Computed values

In₄ScSbAs₅N in No. 156 was studied in PET-OMat-S (machine-learned potential) (remark: without LO-TO splitting), where its ω_max(Γ) equals 555 cm⁻¹.
BN in No. 42 (+1.5% biaxial strain in the (010) plane) was studied in DFT (LDA) (remark: without LO-TO splitting), where its ω_max(Γ) equals 1308 cm⁻¹. In the lab, unstrained BN (hexagonal, P63/mmc) shows a highest zone-centre phonon of 1370 cm⁻¹ (Lorentz oscillator parameters from literature infrared data).